Computed values

We ran r²SCAN on tetragonal Ca3Fe2O12SiZr2 in I41/acd and found that its density is 4.20 g/cm³, its energy above competing phases is -11 meV/atom and its cohesive energy is 6.34 eV/atom. When hexagonal N2SiTi3 in P63/mmc is calculated with GGA-PBEsol, the resistivity at 300 K of a square wire 8 nm wide is 58.4 μΩ cm. We ran G₀W₀@r2SCAN on orthorhombic CrO3Y in Pnma (start: r²SCAN) and found that its band gap by G0W0 from r2SCAN is 3.88 eV, its least direct gap within one spin by G0W0 from r2SCAN is 3.92 eV, its splitting of the conduction edge between the spins by G0W0 from r2SCAN is 0.00 eV and its splitting of the valence edge between the spins by G0W0 from r2SCAN is 0.00 eV. When a (100)-oriented surface of monoclinic Bi2OSe2 in C2/m is calculated with r2SCAN+rVV10, the ionization potential is 5.29 eV. When orthorhombic BiSc2Te in Pbcm is calculated with linear response in r2SCAN, the electron-phonon coupling λ is 0.21. When InGa2N3 in Cmc21 is calculated with HSE, the computed least direct gap is 2.16 eV and the computed band gap with spin-orbit coupling is 2.16 eV. We ran r²SCAN on BaPtTeO6 in P312 and found that its lattice thermal conductivity along a at 300 K by the Boltzmann equation in r2SCAN is 10.46 W/(m K), its lattice thermal conductivity along b at 300 K by the Boltzmann equation in r2SCAN is 10.46 W/(m K), its lattice thermal conductivity along c at 300 K by the Boltzmann equation in r2SCAN is 4.18 W/(m K), its free path beyond which half of the heat is carried at 300 K by the Boltzmann equation in r2SCAN is 28.6 nm, its mean lattice thermal conductivity with one isotope of each element at 300 K by the Boltzmann equation in r2SCAN is 8.46 W/(m K) and its share of the heat-carrying phonons' scattering that is by four-phonon collisions at 300 K by the Boltzmann equation in r2SCAN is 5.3 %. When orthorhombic BaGe2Pd in Pmmn is calculated with r²SCAN, the bulk modulus is 58 GPa. When cubic Sn3Y is calculated with r²SCAN, the energy of formation is -0.40 eV per atom. As measured, it has a formation enthalpy of -209.2 kJ/mol (calorimetry). We ran GGA-PBEsol on tetragonal InLa2Sb4 in P-4m2 and found that its bulk modulus is 56 GPa. When orthorhombic ordered CdSe0.5S0.5 in Pna21 (temperature: 300) is calculated with r²SCAN, the lattice thermal conductivity along c at 300 K by the Boltzmann equation in r2SCAN is 7.34 W/(m K). We ran r²SCAN on hexagonal Ag3KZn2 in P6/mmm and found that its bulk modulus is 55 GPa.